rutile VO2 (space group P42/mnm, tetragonal) | CHGNet 0.3.0 (machine-learned potential) (remark: doubtful: it relaxed to a cell whose proportions differ from the given one's by over 8%) | C44: 56.00 GPa | isotropic Poisson ratio (VRH): 0.371
W6RuPt (space group P4/mmm, tetragonal) | MACE-MPA-0 (machine-learned potential) | C44: 51.04 GPa | isotropic Poisson ratio (VRH): 0.431 | longitudinal wave speed cL in a polycrystal: 4.182 km s⁻¹ | transverse wave speed cT in a polycrystalline solid: 1.459 km s⁻¹ | Debye temperature (elastic): 197.5 K
AgGaO2 (space group I-42d, tetragonal) | MACE-MPA-0 (machine-learned potential) | C44: 13.58 GPa | isotropic Poisson ratio (VRH): 0.430
Li3Au (space group Fm-3m, cubic) | DFT-PBEsol | C44: 28.26 GPa | isotropic Poisson ratio (VRH): 0.369
rock-salt GeC | DFT-PBEsol | C44: 136.4 GPa | isotropic Poisson ratio (VRH): 0.236 | longitudinal wave speed cL in a polycrystal: 7.114 km s⁻¹ | transverse wave speed cT in a polycrystalline solid: 4.181 km s⁻¹ | Debye temperature (elastic): 634.8 K
CoNiAl4 (space group R-3m, rhombohedral) | PET-OMat-S (machine-learned potential) | C44: 42.37 GPa | isotropic Poisson ratio (VRH): 0.331 | longitudinal wave speed cL in a polycrystal: 6.367 km s⁻¹ | transverse wave speed cT in a polycrystalline solid: 3.204 km s⁻¹ | Debye temperature (elastic): 432.2 K
HfMoN2 (space group P-3m1, trigonal) | SevenNet-0 (machine-learned potential) | C44: 77.37 GPa | isotropic Poisson ratio (VRH): 0.385 | longitudinal wave speed cL in a polycrystal: 5.793 km s⁻¹ | transverse wave speed cT in a polycrystalline solid: 2.504 km s⁻¹ | Debye temperature (elastic): 380.2 K
PbSnGe2 (space group R3m, rhombohedral) | SevenNet-l3i5 (machine-learned potential) | C44: 10.12 GPa | isotropic Poisson ratio (VRH): 0.390 | longitudinal wave speed cL in a polycrystal: 3.182 km s⁻¹ | transverse wave speed cT in a polycrystalline solid: 1.351 km s⁻¹ | Debye temperature (elastic): 144.5 K
Ga2AsSb (space group P-4m2, tetragonal), lattice fixed to that of In2AsSb | DFT-PBE (remark: doubtful) | C44: 23.24 GPa | isotropic Poisson ratio (VRH): 0.030 | longitudinal wave speed cL in a polycrystal: 3.211 km s⁻¹ | transverse wave speed cT in a polycrystalline solid: 2.235 km s⁻¹ | Debye temperature (elastic): 225.4 K
LiBiO3 (space group R-3c, rhombohedral) | SevenNet-0+D3(BJ) (machine-learned potential) | C44: 60.16 GPa
Ta2W3CN4 (space group I4/mmm, tetragonal) | PET-MAD-S 1.6 (machine-learned potential) | C44: 47.15 GPa
Mg3ZnSn2O8 (space group R-3m, rhombohedral) | MACE-MPA-0 (machine-learned potential) | C44: 55.85 GPa | isotropic Poisson ratio (VRH): 0.313 | longitudinal wave speed cL in a polycrystal: 6.778 km s⁻¹ | transverse wave speed cT in a polycrystalline solid: 3.533 km s⁻¹ | Debye temperature (elastic): 518.4 K
rock-salt HfN | AM05 | C44: 127.0 GPa | isotropic Poisson ratio (VRH): 0.253 | longitudinal wave speed cL in a polycrystal: 6.088 km s⁻¹ | transverse wave speed cT in a polycrystalline solid: 3.503 km s⁻¹ | Debye temperature (elastic): 516.5 K; vs experimental value: C44 = 150 GPa (295 K, neutron scattering), Poisson's ratio = 0.25 (cubic), Debye temperature = 421 K (B1, calorimetric, computed per mole of metal atoms, not per mole of all atoms, low-temperature specific heat)
PbCdSeTe (space group R3m, rhombohedral) | PET-MAD-S 1.6 (machine-learned potential) | C44: 18.47 GPa | isotropic Poisson ratio (VRH): 0.335 | longitudinal wave speed cL in a polycrystal: 3.063 km s⁻¹ | transverse wave speed cT in a polycrystalline solid: 1.527 km s⁻¹ | Debye temperature (elastic): 166.6 K
HfVCN (space group R3m, rhombohedral) | PET-MAD-S 1.6 (machine-learned potential) | C44: 183.6 GPa | isotropic Poisson ratio (VRH): 0.237 | longitudinal wave speed cL in a polycrystal: 6.784 km s⁻¹ | transverse wave speed cT in a polycrystalline solid: 3.983 km s⁻¹ | Debye temperature (elastic): 602.0 K
Ta3TiVC5 (space group I4mm, tetragonal) | MACE-MPA-0 (machine-learned potential) | C44: 180.6 GPa
Pb2SnHgTe4 (space group P4/mmm, tetragonal) | PET-MAD-S 1.6 (machine-learned potential) | C44: 9.46 GPa
InGaAlSb3 (space group P3m1, trigonal) | DFT-PBEsol (remark: doubtful) | C44: 22.62 GPa | isotropic Poisson ratio (VRH): 0.296 | Vickers hardness (empirical model): 3.473 GPa | longitudinal wave speed cL in a polycrystal: 3.913 km s⁻¹ | transverse wave speed cT in a polycrystalline solid: 2.107 km s⁻¹ | Debye temperature (elastic): 223.4 K
Ti (space group Fm-3m, cubic) | revTPSS | C44: 66.79 GPa
Sn2GeSiO6 (space group R3, rhombohedral) | MACE-MPA-0 (machine-learned potential) | C44: 7.20 GPa | isotropic Poisson ratio (VRH): 0.284
PbSi7C8 (space group P3m1, trigonal) | SevenNet-0 (machine-learned potential) | C44: 89.11 GPa | isotropic Poisson ratio (VRH): 0.258 | longitudinal wave speed cL in a polycrystal: 8.277 km s⁻¹ | transverse wave speed cT in a polycrystalline solid: 4.729 km s⁻¹ | Debye temperature (elastic): 696.2 K
ZrTa2N3 (space group P-3m1, trigonal) | PET-OMAD-S (machine-learned potential) | C44: 191.2 GPa
B2NP (space group P3m1, trigonal) | SevenNet-0 (machine-learned potential) | C44: 85.87 GPa
TaNbN2 (space group P3m1, trigonal) | PET-MAD-S 1.6 (machine-learned potential) | C44: 44.83 GPa | isotropic Poisson ratio (VRH): 0.379 | longitudinal wave speed cL in a polycrystal: 5.781 km s⁻¹ | transverse wave speed cT in a polycrystalline solid: 2.552 km s⁻¹ | Debye temperature (elastic): 365.1 K